Computed values

V2WO6 (No. 136) by r²SCAN+U → largest atom-resolved magnetic moment 1.51 μB, μ_0M_s 0.00 T, FM stabilisation energy against the most favourable competing order -20 meV per magnetic atom; vs expt.: ordered moment = 0.9 μB (for V, neutron powder diffraction)
NiAl15W8O48 (No. 149) by HSE06 → largest atom-resolved magnetic moment 2.12 μB, μ_0M_s 0.05 T